We ran HSE06 on the (100) surface of Cd2Zn3S4Se [I-4m2] (3.9 Å film) and found that its calculated minimum direct energy gap is 3.282 eV.

When the CsAgCdTe2(100) surface [I-4m2, #119] (6.8 Å slab) is calculated with N12-SX, the calculated minimum direct energy gap is 1.342 eV.

We ran HSE06 on the rutile WO2(101) surface [P42/mnm, #136] (4.7 Å slab) (remark: doubtful) and found that its calculated minimum direct energy gap is 0.968 eV.

We ran GGA-PBEsol on the ordered Pb2CdSe2.5Te0.5(10-10) surface [P-3m1, #164] (7.4 Å slab) and found that its calculated minimum direct energy gap is 0.762 eV.

We ran r²SCAN on PtGeTe [Pca21] and found that its calculated minimum direct energy gap is 0.661 eV.

We ran HSE06 on a slab cut parallel to the (100) plane of KCuO2 (~9 Å thick, outermost K replaced by Na) and found that its calculated minimum direct energy gap is 2.754 eV.

When the monoclinic GeO2(001) surface (4.4 Å slab) is calculated with MS-B86bl, the calculated minimum direct energy gap is 2.131 eV. Experimentally, bulk GeO2 (rutile, P42/mnm) has a band gap of 4.6 eV (single crystal, spectroscopic ellipsometry).

We ran LDA on the (100) surface of ZnSb2 [P43212] (8.9 Å film) and found that its calculated minimum direct energy gap is 0.870 eV.

When the ordered In0.25Ga0.25Al0.5N(010) surface [C2/m, #12] (7.5 Å slab) is calculated with MGGAC (remark: doubtful: the gap is so narrow that the bands may be crossed or inverted), the calculated minimum direct energy gap is 0.107 eV.

We ran HSE06 on Mg2CdZn2Se5 [I-4m2] and found that its calculated minimum direct energy gap is 2.413 eV.

When the Al2BAs3(100) surface [I-4m2, #119] (3.8 Å slab) is calculated with N12-SX, the calculated minimum direct energy gap is 1.964 eV.

We ran MGGAC on the CeTi2O6(11-20) surface [P-31m, #162] (5.1 Å slab) and found that its calculated minimum direct energy gap is 2.009 eV. Experimentally, bulk CeTi2O6 (C2/m) has a band gap of 2.7 eV.

When a sheet of 2H-WS2 [P63/mmc] (3 layers) is calculated with HSE06@PBE, the calculated minimum direct energy gap is 2.292 eV. Measurements on bulk WS2 (P63/mmc) find a smallest direct gap of 1.97 eV (spectroscopic ellipsometry).

When the RbSnCl3(100) surface [P21/m, #11] (11.0 Å slab) is calculated with HSEsol, the calculated minimum direct energy gap is 4.282 eV.

When a (10-11) slab of ecandrewsite (ZnTiO3) (12.5 Å slab) is calculated with GGA-PBEsol, the calculated minimum direct energy gap is 2.889 eV. When bulk ZnTiO3 (R-3) is measured, the band gap is 3.1 eV.

We ran sX-LDA on the Na2CdSnS4(100) surface [I-4, #82] (12.9 Å slab) and found that its calculated minimum direct energy gap is 2.466 eV.

When the (010) surface of RbK2I3 [Immm] (10.7 Å film) is calculated with vdW-DF3-opt1, the calculated minimum direct energy gap is 3.877 eV.

When CdPbO3 [R-3] is calculated with LAK, the calculated minimum direct energy gap is 0.588 eV.

We ran HSE06 on the (100) surface of SrZnO2 [Pnma] (11.6 Å film) (remark: doubtful: the cells may differ in a second way, such as a distortion that only some of them made, so their differences needn't come from the stated change) and found that its calculated minimum direct energy gap is 2.590 eV. When SrZnO2 (Pnma) is measured, the band gap is 3.95 eV (nanostructure, optical absorption edge).

When CsYbI3 [Pnma, #62] is calculated with HSE06 (remark: 4f levels left out), the calculated minimum direct energy gap is 4.926 eV.

We ran GGA-PBEsol on the MgCN2(010) surface [Pnma, #62] (8.1 Å slab) and found that its calculated minimum direct energy gap is 3.564 eV.

We ran r2SCAN+D3(BJ)-ATM+SOC on the Ba2AuP(110) surface [Fm-3m, #225] (16.5 Å slab) and found that its calculated minimum direct energy gap is 0.826 eV.

We ran GGA-PBEsol on the (11-20) surface of CsBrF6 [R-3m] (11.5 Å film) and found that its calculated minimum direct energy gap is 3.674 eV.

When the Tl2GeF6(11-20) surface [P-3m1, #164] (5.8 Å slab) is calculated with HSE06, the calculated minimum direct energy gap is 5.927 eV.